Calculated properties

Compound	Space group	Case	expt.	Functional	Remark	ω$_{max}$(Γ) [cm⁻¹]
rhombohedral BN$_2$Sc	R$\bar{3}$m	-	-	GGA-PBE	without LO-TO splitting	724
PbGe9	Imm2	-	-	PET-OMat-S (machine-learned potential)	without LO-TO splitting	267
trigonal AlAs$_3$In$_2$	P3m1	-	-	r2SCAN meta-GGA	without LO-TO splitting	356
GaAlO3	R3c	at 2.5 GPa	-	GGA-PBEsol	without LO-TO splitting	713
Ni3Si	Pm-3m	+2% biaxial strain in the (001) plane	-	GFN1-xTB (tight binding)	without LO-TO splitting	155
orthorhombic PtSiTi	Pnma	-	-	PET-MAD-S 1.6 (machine-learned potential)	without LO-TO splitting	429
cubic NbV	Pm$\bar{3}$m	-	-	GGA-PBEsol	without LO-TO splitting	245
rhombohedral ordered In$_{0.4}$Al$_{0.6}$P$_{0.4}$As$_{0.6}$	R3m	8 GPa	-	MACE-MPA-0+D3(BJ) (machine-learned potential)	without LO-TO splitting	463
monoclinic HfO$_6$PbSrZr	Pm	-	-	SevenNet-l3i5 (machine-learned potential)	without LO-TO splitting	717
trigonal ordered CuAl$_{0.5}$Ga$_{0.5}$O$_2$	P$\bar{3}$m1	-	-	r2SCAN meta-GGA	without LO-TO splitting	794
NaCl-type cesium bromide	-	3 GPa	CsBr (Pm-3m) at ambient pressure: highest zone-centre phonon 76.39 cm⁻¹ (measured phonon dispersion)	GGA-PBEsol	without LO-TO splitting	104
trigonal C$_2$SiTa	P3m1	-	-	PET-MAD-S 1.6 (machine-learned potential)	without LO-TO splitting	773